We ran the RPA on the volume (on PBEsol's orbitals) on NaInO (space group Cmcm) and found that its volume by the RPA is 17.06 Å³ per atom.

We ran r2SCAN meta-GGA on monoclinic Cu$_{2}$I$_{6}$Tc (space group P2$_{1}$/c, no. 14) and found that its density is 5.07 g/cm³, its energy above competing phases is 29 meV/atom and its cohesive energy is 2.60 eV/atom.

When Heusler Ni2FeSi (space group Fm-3m) is calculated with r2SCAN meta-GGA, the formation energy is -0.3 eV/atom.

We ran r2SCAN meta-GGA on tetragonal LaNaO$_{7}$Ta$_{2}$ (space group I$\bar{4}$m2, no. 119) and found that its volume is 15 Å³/atom.

We ran r2SCAN meta-GGA on stannite silver zinc tin sulfide and found that its net magnetic moment is 0.0 μB/atom.

When GeTe2 (space group I-42d) is calculated with HSE06 hybrid DFT, the computed least direct gap is 1.59 eV.

When rhombohedral ClLa$_{2}$N (space group R$\bar{3}$m, no. 166) is calculated with the RPA on formation and cohesion (on r2SCAN's orbitals), the formation energy by the RPA is -1.71 eV per atom.

We ran PBEsol+DMFT at 600 K with a fixed double counting, paramagnetic on tetragonal GeTi$_{3}$ (space group I$\bar{4}$, no. 82) and found that its paramagnet's gap by DMFT is 0.0 eV, its mass enhancement by DMFT is 1.23, its electronic heat capacity coefficient γ by DMFT, per formula unit is 14.2 mJ/(mol K²), its largest instantaneous local moment along one axis by DMFT is 1.67 μB and its paramagnet's largest lasting local moment along one axis by DMFT is 0.20 μB.

We ran r2SCAN meta-GGA on Nb4AlC2 (space group Cmcm) and found that its density is 7.14 g/cm³, its energy above competing phases is 46 meV/atom, its cohesive energy is 6.91 eV/atom and its states at Fermi level is 0.41 per eV per atom.

We ran r2SCAN meta-GGA on cesium hexachlorocerate(IV) (space group Fm-3m, #225) and found that its bulk modulus is 11 GPa.

We ran r2SCAN+rVV10 on monoclinic InNaO$_{6}$Si$_{2}$ (space group C2/c, no. 15) and found that its formation energy is -2.7 eV/atom.

When YTe2 (space group P4/nmm) is calculated with r2SCAN+rVV10, the shear modulus is 27.8 GPa and the Young's modulus is 73 GPa.

When monoclinic Na$_{5}$P$_{3}$Si (space group P2$_{1}$/c, no. 14) is calculated with r2SCAN meta-GGA, the formation energy is -0.5 eV/atom.

Measurements on MnS (F-43m) find a volume of 21.95 Å³/atom (diffraction). We ran r2SCAN+rVV10 on beta-manganese sulfide and found that its volume is 21 Å³/atom.

When monoclinic Fe$_{2}$Ge$_{2}$Sr (space group C2/m, no. 12) is calculated with r2SCAN+DMFT at 600 K with a fixed double counting, paramagnetic, the paramagnet's gap by DMFT is 0.0 eV, the largest instantaneous local moment along one axis by DMFT is 2.16 μB and the paramagnet's largest lasting local moment along one axis by DMFT is 1.37 μB.

When half-Heusler TiNiSn (space group F-43m) is calculated with r2SCAN meta-GGA, the net magnetic moment is 0.0 μB/atom.